First-principles data

Formula & Symmetry & Case & Functional & Remark & Result & experimental value \\
\hline
Cs$_{2}$IrFCl$_{5}$(100) surface & I4mm & 3.6 Å thick & HSE06 hybrid DFT & - & maximum local spin moment 0.589 μ_B & - \\
Mo5B2P & Fmmm & Ga substituting for B, 1 in 8 & DFT (PBEsol) & - & substitution energy 2.39 eV & - \\
Ta & Im-3m & - & DFT (PBEsol) & - & theoretical energy band gap 0.00 eV & band gap 0 eV (a metal, no gap) \\
NbVMoSi2 & Cmmm & - & vdW-DF & doubtful: it includes the strain energy of another functional's geometry & ΔE$_{mix}$ vs. P4/mbm Nb$_{2}$MoSi$_{2}$ and P4/mbm V$_{2}$MoSi$_{2}$ 13.40 meV per atom & - \\
Cr$_{4}$GeC$_{2}$P & P-6m2 & P-site S, site fraction 1/4 & r2SCAN meta-GGA & - & DOS within ~0.4 eV of E$_{F}$ 0.600 states/eV per atom; spin polarization near E$_{F}$ 38.84 %; net spin magnetic moment per cell 34.37 μ_B; maximum local spin moment 2.248 μ_B & - \\
BiAs$_{5}$Sb$_{2}$Se$_{4}$Te$_{8}$ & Pm & - & rev-vdW-DF2 & doubtful: the cells may differ in a second way, such as a distortion that only some of them made, so their differences needn't come from the stated change & ΔE$_{mix}$ vs. R3m Bi$_{3}$SbSe$_{2}$Te$_{4}$ and R3m As$_{3}$SbSe$_{2}$Te$_{4}$ 14.43 meV per atom & - \\
LaYPS(11-20) surface & R3m & 10.1 Å thick & HSE06 hybrid DFT & - & DOS within ~0.2 eV of E$_{F}$ 0.327 states/eV per atom & - \\
Ca$_{6}$FeN$_{5}$ & P6$_{3}$/mcm & neutral F interstitial, supercell of 24 atoms & r2SCAN meta-GGA & - & largest displacement of a host atom 2.203 Å & - \\
NiAu$_{3}$ & P4/mmm & Au-site Ag (next to 12 Au), site fraction 1/24 & DFT-LDA & - & DOS within ~0.4 eV of E$_{F}$ 0.930 states/eV per atom & - \\
TiCoSi & P-62m & Ti-site Mn, site fraction 1/9 & PET-OMat-S (machine-learned potential) & - & substitution energy 1.13 eV & - \\
HfFePdAl & I-4m2 & Al-site Pb, site fraction 1/8 & r2SCAN meta-GGA & - & substitution energy 1.53 eV & - \\
Mg$_{3}$Au & P31m & Au-site Ag, site fraction 1/18 & r2SCAN meta-GGA & doubtful: it includes the strain energy of another functional's geometry & substitution energy 1.29 eV & - \\
InSn$_{5}$(010) surface & Cmmm & 14.4 Å thick & BEEF-vdW & doubtful & surface energy γ 0.40 J/m² & - \\
Ti$_{4}$Rh$_{5}$Al(101) surface & P4/mmm & 8.6 Å thick & HSE06 hybrid DFT & - & DOS within ~0.2 eV of E$_{F}$ 0.396 states/eV per atom & - \\
LuFe4Al8 & I4/mmm & neutral Al-on-Fe antisite, 26-atom cell, from the pure elements & r2SCAN meta-GGA & - & energy of formation 0.70 eV & - \\
MnPd14Cu & P4/mmm & neutral Cu-on-Pd antisite (site 1 of 5), 32-atom cell & r2SCAN meta-GGA & - & mean radial shift ⟨Δr⟩ of the defect's first neighbours (negative if inward) -0.030 Å; largest displacement of a host atom 0.033 Å & - \\
VNbCSn(11-20) surface & P-6m2 & 6.3 Å thick & r2SCAN meta-GGA & - & DOS within ~0.2 eV of E$_{F}$ 0.735 states/eV per atom & - \\
TlSe-type In$_{0.5}$Ga$_{0.5}$Te(100) surface & - & 16.5 Å thick & r2SCAN meta-GGA & - & valence band maximum below the vacuum level 5.17 eV & - \\
Hf$_{2}$Ni$_{3}$CuAl$_{2}$ & P3m1 & - & r2SCAN+rVV10 & - & volume 14.3 Å3/atom & - \\
TiNbO$_{4}$ & I4$_{1}$md & - & SevenNet-l3i5 (machine-learned potential) & - & B$_{0}$ 205 GPa & - \\
Ir$_{8}$Ag$_{5}$Rh & Amm2 & - & r2SCAN+SOC & - & theoretical energy band gap 0.00 eV & - \\
Ta$_{2}$CuS$_{4}$ & P3m1 & S-site N (site 4 of 4), site fraction 1/16 & r2SCAN+D3(BJ) & - & substitution energy 1.48 eV & - \\
LaScIn & P4/nmm & - & PBEsol+SOC & - & formation energy per atom -0.35 eV/atom & - \\
LaBiAl$_{2}$O$_{6}$ & Imm2 & Bi-site Ti, site fraction 1/4 & DFT (PBEsol) & doubtful & theoretical widest DOS gap near the Fermi level E$_{F}$ 2.488 eV & - \\